Computed values

optB86b-vdW gives Na2NiH4 [I4/mmm] a mean atomic volume of 9.7 Å³ per atom.
DFT (r2SCAN) predicts that BaCaMnO4 [I4mm] has a formation energy per atom of -2.69 eV per atom.
GAM gives MgBi2O4 [C2/m] (1.5 GPa) a CBM effective mass of 0.69 m₀.
HLE17 gives K2Te5 [C2/m] a CBM effective mass of 0.20 m₀.
PET-OMat-S (machine-learned potential) gives Au2Cu2SnBi [Cmcm] a mean atomic volume of 19.7 Å³ per atom.
r2SCAN+D3(BJ) gives Sb2STe2 [P2/m] a calculated smallest valence-to-conduction band gap at the same k-point of 0.373 eV.
LC-ωPBE gives Ag6AsPO8 [R3] (ε_biax = -4.5% in the (10-10) plane, all other strains zero) a calculated smallest valence-to-conduction band gap at the same k-point of 7.243 eV.
SOGGA gives LaCdPS [R-3m] (+1.8% shear strain between [0001] and [1-100]) a strain energy of 0.777 meV/atom and a shear stress τ of 0.583 GPa.
HISS gives Rh3Ni3Ru2Al8 [P4/mmm] (ε_biax = +1% in the (001) plane, all other strains zero) a DOS within ~0.4 eV of EF of 0.217 states/eV per atom, a strain energy of 3.828 meV/atom and an average in-plane stress (tensile positive) of 4.751 GPa.
rVV10 gives C3H3N7S3 [P-1] a mean atomic volume of 13.4 Å³ per atom.
EAM (force field) predicts that Pd2Cu3Au3 [P2/m] has a bulk modulus K of 154 GPa.
DFT-PBEsol gives Mg2HgS2Te [Cm] a Debye characteristic temperature from elastic data of 204.3 K.
Experimentally, PtNi (disordered, Fm-3m) has a saturation moment per atom of 0.25 μB (disordered, vibrating sample magnetometer). DFT-PBEsol predicts that PtNi [Pmmn] has a magnetic moment per atom of 0.54 μB/atom.
DFT (r2SCAN) predicts that Li2HgBr4 [I-4] has a ΔE relative to the I-42m configuration of 0.144 meV/atom.
hybrid DFT (HSE06) gives Hf5Ti3Mo6 [Pm] (remark: doubtful: it includes the strain energy of another functional's geometry) a formation energy per atom of 0.12 eV per atom.
CHGNet 0.3.0 (machine-learned potential) predicts that Np [P4/nmm] (biaxially strained by +1% in the (001) plane) (remark: doubtful: it relaxed to a cell whose proportions differ from the given one's by over 8%) has a minimum optical phonon frequency ω_min at the Γ point (imaginary modes negative) of 22.91 cm-1.
hybrid DFT (HSE06) predicts that Ga2CrTeO8 [Cmmm] (fixed In2CrTeO8 cell) has a calculated E_gap of 1.55 eV.
DFT (r2SCAN) predicts that InAlBP3 [Imm2] has a CBM effective mass of 0.40 m₀.
GFN1-xTB (tight binding) gives Ga3AlBP5 [R3m] a VRH shear modulus G of 38.65 GPa, a polycrystalline Young's modulus (Hill) of 99.89 GPa, a stiffness matrix element C11 of 129.6 GPa, a stiffness matrix element C12 of 61.61 GPa, a stiffness matrix element C13 of 43.85 GPa and a stiffness matrix element C33 of 164.3 GPa.
hybrid DFT (HSE06) gives Li10Zn4O9 [P42/nmc] (biaxially strained by +0.5% in the (001) plane) a strain perpendicular to the (001) plane of -0.375 %.
DFT-PBEsol predicts that Nb8Ru3Cu5 [P4mm] (remark: without LO-TO splitting) has a maximum zone-center phonon frequency (no LO-TO splitting) of 248 cm-1.
When MoCo3 (P63/mmc) is measured, the formation enthalpy is -21.2 kJ/mol, or -0.05493 eV/atom (298 K, solid-electrolyte emf data). PET-OMat-S (machine-learned potential) predicts that MoCo3 [P-6m2] has a formation energy per atom of 0.17 eV per atom.
MACE-MPA-0 (machine-learned potential) predicts that MgCd4O5 [I4/m] (+1% uniaxial strain along [100]) has a mean atomic volume of 12.9 Å³ per atom.
r2SCAN-L predicts that CuPtO3 [Cmmm] (remark: doubtful: it includes the strain energy of another functional's geometry) has a formation energy per atom of -0.67 eV per atom.
DFT-PBEsol gives Pb2ZnWO6 [Fm-3m] a bulk modulus K of 156 GPa.
PBEsol+SOC gives NiMoO3 [R-3] a calculated E_gap of 0.00 eV.
HSE12 predicts that NiAgSn2 [P21/m] (-4.5% axial strain in the [010] direction) has a calculated E_gap of 0.00 eV.
DFT (r2SCAN) predicts that ScCu4As2 [P42/mnm] has a mean atomic volume of 14.5 Å³ per atom.
WC gives Rb3TcO4 [I-42m] (remark: doubtful) a hole effective mass (harmonic mean over directions) of 6.155 m₀.
DFT (r2SCAN) predicts that RbCaH3 [Pm-3m] (+1.6% biaxial strain in the (001) plane) (remark: doubtful) has a CBM effective mass of 0.52 m₀.
PET-OMat-S (machine-learned potential) predicts that CsTiSe2 [C2/c] has a VRH shear modulus G of 5.53 GPa, a polycrystalline Young's modulus (Hill) of 14.29 GPa, a ν_VRH of 0.293, an aggregate compressional wave velocity VP of 2.244 km s⁻¹, an aggregate shear-wave velocity VS of 1.215 km s⁻¹ and a Debye characteristic temperature from elastic data of 120.5 K.
PET-OMat-S (machine-learned potential) gives BaCaCu8P4 [C2/m] (+0.75% biaxial strain in the (100) plane) a strain energy of 0.790 meV/atom and an average in-plane stress (tensile positive) of 1.024 GPa.